Calculated properties

formula, space group, case, method, remark, result, experimental value
LaOBr, P4/nmm, at 1.5 gigapascals, M06-2X, -, theoretical minimum direct energy gap 7.849 eV, "LaOBr (P4/nmm) at ambient pressure: optical gap 5.35 eV (powder, diffuse reflectance edge)"
Nb4Co3Ir, I4/mmm, -, DFT-HSE06, -, volume 14.3 Å³ per atom, -
KGaSiS4, I-4, -, DFT-HSE06, -, θD^el 280.5 K, -
Al2GeS, I-42d, (110) in-plane biaxial strain of -0.5%, DFT-PBEsol, -, energy difference ΔE with respect to the unstrained lattice 0.467 meV/atom; mean in-plane stress (negative in compression) -0.689 GPa, -
La6MnZnN2, I4/mmm, "(110) plane strained biaxially by +2.4%, remaining dimensions unchanged", DFT-r2SCAN, -, D(E) averaged from about 0.2 eV below to about 0.2 eV above EF 0.716 states/eV per atom; spin polarization around the Fermi energy -29.91 %; max. atomic spin moment ms 4.685 μB, -
hcp Ir, P63/mmc, -, OFR2, -, volume 14.2 Å³ per atom, Ir (Fm-3m): volume 14.15 Å³/atom (diffraction)
CsInSe2, C2/c, -, DFT-r2SCAN, without LO-TO splitting, top zone-centre optical mode 241 cm^-1, -
Cd2VO4, C2/m, -, DFT-PBEsol, -, ΔEf -1.51 eV per atom, -
Zn2SeTe, P-4m2, -, DD-RSH-CAM, -, theoretical band-gap energy 2.18 eV, "ZnSe0.5Te0.5 (alloy, F-43m): band gap 2.3 eV"
4H-ZnS, -, (0001) in-plane biaxial strain of +2.4%, PET-OMat-S (machine-learned potential), -, "κl,avg (300 K) 17.72 W/m-K; phonon thermal conductivity perpendicular to the c-axis at 300 K 17.97 W/m-K; κL,c(300 K) 17.23 W/m-K; mean κ_lat of the monoisotopic crystal at T = 300 K 18.51 W/m-K", "unstrained ZnS (F-43m): thermal conductivity 27 W/(m K) (300 K); unstrained ZnS (phase not stated): thermal conductivity 27 W/(m K) (grade ZnS(m)); unstrained ZnS (wurtzite, P63mc): thermal conductivity 27 W/(m K) (in the basal plane)"
BS, R3m, -, GW (G0W0 from r²SCAN), -, theoretical band-gap energy 3.33 eV, "BS (rhombohedral layered r-BS, R-3m): band gap 3.1 eV (powder, 300 K, UV-visible absorption spectroscopy)"
Ti4AuSnC2, P-6m2, -, r²SCAN+SOC, -, ΔEf -0.81 eV per atom, -